DFT results

Formula & Symmetry & Case & Method & Remark & Result & observed \\
\hline
RbNbS$_3$ (rubidium niobium sulfide) & Cm & Bi incorporated on the S sublattice (site 3 of 4), 1/18 substitution & DD-r2SCANH & doubtful & calculated widest gap near the Fermi level 1.314 eV & - \\
In$_4$P$_2$AsSb & P-4m2 & - & HISS & - & calculated widest gap near the Fermi level 0.811 eV; calculated gap between filled and empty levels 0.811 eV & - \\
Sr3GeO5 & I4/mcm & B substituting for Ge, 1 in 4 & HSE & - & calculated widest gap near the Fermi level 4.464 eV; calculated gap between filled and empty levels 0.000 eV; net spin moment of the cell 1 μB; largest spin moment on one atom 0.206 μB & - \\
In$_2$GaAl$_3$Sb$_6$ (indium gallium aluminum antimonide) & Pm & - & DD-RSH-CAM & - & calculated widest gap near the Fermi level 1.013 eV; calculated gap between filled and empty levels 1.013 eV & - \\
Mg$_3$Zn$_5$O$_8$ (magnesium zinc oxide) & R3m & - & TPSSh & - & calculated widest gap near the Fermi level 2.107 eV; calculated gap between filled and empty levels 2.107 eV & - \\
Al$_5$P$_2$Sb$_3$ & Imm2 & - & HSE & - & calculated widest gap near the Fermi level 1.042 eV; calculated gap between filled and empty levels 1.042 eV & - \\
InSiTe$_3$ & P-31m & - & HSE06+D3(BJ) & - & calculated widest gap near the Fermi level 0.964 eV; calculated gap between filled and empty levels 0.964 eV & - \\
AgS$_2$ (silver sulfide) & Cc & Sb incorporated on the S sublattice (site 3 of 4), 1/32 substitution & AM05 & - & calculated widest gap near the Fermi level 0.690 eV; calculated gap between filled and empty levels 0.000 eV & - \\
Mg$_7$ZnO$_8$ (magnesium zinc oxide) & Cm & neutral missing Mg atom (site 6 of 7), 32-atom supercell & HSE & - & calculated widest gap near the Fermi level 2.443 eV; calculated gap between filled and empty levels 1.393 eV; net spin moment of the cell 2 μB; largest spin moment on one atom 0.627 μB & - \\
Ga$_2$AlN$_3$ (gallium aluminum nitride) & Cc & Mn incorporated on the Al sublattice, 1/6 substitution & r²SCAN & - & calculated widest gap near the Fermi level 1.318 eV; calculated gap between filled and empty levels 0.184 eV & Ga2AlN3 (alloy, P63mc): band gap 4.09 eV (film, photoluminescence peak) \\
Cd2HgO3 & Cm & neutral Cd interstitial, 30-atom cell & LDA & - & calculated widest gap near the Fermi level 0.615 eV; calculated gap between filled and empty levels 0.615 eV & - \\
MgInAlO$_4$ (magnesium indium aluminum oxide) & Cm & neutral O self-interstitial, 28-atom supercell & M05-2X & - & calculated widest gap near the Fermi level 7.763 eV; calculated gap between filled and empty levels 7.763 eV & - \\
GeSi5N8 & I-4 & - & DD-r2SCANH & - & calculated widest gap near the Fermi level 6.080 eV; calculated gap between filled and empty levels 6.080 eV & - \\
RbScSe2O6 & P63mc & - & HSE & - & calculated widest gap near the Fermi level 6.014 eV; calculated gap between filled and empty levels 6.014 eV & optical gap 4.9 eV (298 K, UV-vis diffuse reflectance) \\
Ga5AlP4As2 & Pm & Pb substituting for Ga (site 3 of 5), 5% Pb & GGA-PBEsol & - & calculated widest gap near the Fermi level 0.846 eV; calculated gap between filled and empty levels 0.000 eV & - \\
Mg$_4$CdTe$_5$ (magnesium cadmium telluride) & R3m & - & HSE & - & calculated widest gap near the Fermi level 2.534 eV; calculated gap between filled and empty levels 2.534 eV & - \\
MoO3-II & P21/m & Te substituting for Mo, 1 in 8 & HSE & - & calculated widest gap near the Fermi level 2.675 eV; calculated gap between filled and empty levels 2.675 eV & undoped MoO3 (orthorhombic alpha-MoO3, Pnma): band gap 3.2 eV \\
B$_4$C & Cm & As incorporated on the C sublattice (site 1 of 3), 1/12 substitution & r²SCAN & - & calculated widest gap near the Fermi level 2.917 eV; calculated gap between filled and empty levels 0.000 eV & undoped B4C (R-3m): band gap 2.09 eV (boron carbide, exact stoichiometry not stated; later revised value) \\
In5Al2As6Sb & Cm & - & r2SCAN+rVV10 & - & calculated widest gap near the Fermi level 0.227 eV; calculated gap between filled and empty levels 0.227 eV & - \\
tetragonal perovskite SrHfO$_3$ & - & Ru incorporated on the Hf sublattice, 1/6 substitution & B1WC & doubtful & calculated widest gap near the Fermi level 1.260 eV & undoped SrHfO3 (cubic perovskite, Pm-3m): band gap 6.1 eV \\
CdIn2S2Se2 & C2 & Pb substituting for In (site 1 of 2), 1 in 10 & HISS & doubtful & calculated widest gap near the Fermi level 0.814 eV & undoped CdIn2S2Se2 (phase not stated): band gap 1.95 eV (298 K) \\
Al6PAs5 & C222 & neutral As vacancy (site 3 of 3), 48-atom cell & r2SCAN+D3(BJ) & - & calculated widest gap near the Fermi level 0.627 eV; calculated gap between filled and empty levels 0.527 eV & - \\
NaInP (sodium indium phosphide) & C2/m & - & BLYP+D3 & doubtful: the k-points may have missed a band edge, or a crossing of bands & calculated widest gap near the Fermi level 0.590 eV; calculated gap between filled and empty levels 0.590 eV & - \\
BiSb5SeTe8 & P1 & neutral Te vacancy (site 3 of 8), 30-atom cell & HSE06+D3 & - & calculated widest gap near the Fermi level 0.641 eV; calculated gap between filled and empty levels 0.641 eV & - \\
SnPt$_3$S$_8$ (tin platinum sulfide) & - & free-standing 2D crystal & HSE & - & calculated widest gap near the Fermi level 2.356 eV; calculated gap between filled and empty levels 2.356 eV & - \\
Rb$_6$Zn$_3$PTe$_5$ & P-1 & near configuration & HSE & - & calculated widest gap near the Fermi level 1.841 eV; calculated gap between filled and empty levels 1.841 eV; interaction energy of the pair (negative for attraction) -0.506 eV & - \\
Hf$_2$Pt$_3$S$_7$Se$_3$ & - & neutral Pt antisite on the Hf site (next to 1 S and 5 Se) in a sheet, 30-atom supercell & HISS+SOC & - & calculated widest gap near the Fermi level 1.964 eV; calculated gap between filled and empty levels 1.964 eV & - \\
Cd$_3$SSe$_2$ & P3m1 & neutral missing Se atom (site 1 of 4), 36-atom supercell & HSE06@PBE & - & calculated widest gap near the Fermi level 1.677 eV; calculated gap between filled and empty levels 1.677 eV & - \\
In$_3$Ga$_3$Al$_2$As$_8$ (indium gallium aluminum arsenide) & Cm & Be incorporated on the Al sublattice (site 1 of 2), 1/6 substitution & r²SCAN & - & calculated widest gap near the Fermi level 0.498 eV; calculated gap between filled and empty levels 0.000 eV & - \\
KSnFBr$_2$ & P2$_1$/m & - & HSE06+D3(BJ) & - & calculated widest gap near the Fermi level 3.686 eV; calculated gap between filled and empty levels 3.686 eV & - \\
CdSe (cadmium selenide) & Pmmn & P incorporated on the Se sublattice (site 1 of 2), 1/12 substitution & GGA-PBEsol & - & calculated widest gap near the Fermi level 0.520 eV; calculated gap between filled and empty levels 0.000 eV & undoped CdSe (phase not stated): band gap 1.74 eV (bulk material) \\
Ag$_3$NO$_3$Se & R3c & P incorporated on the N sublattice, 1/4 substitution & r²SCAN & - & calculated widest gap near the Fermi level 0.921 eV; calculated gap between filled and empty levels 0.921 eV & - \\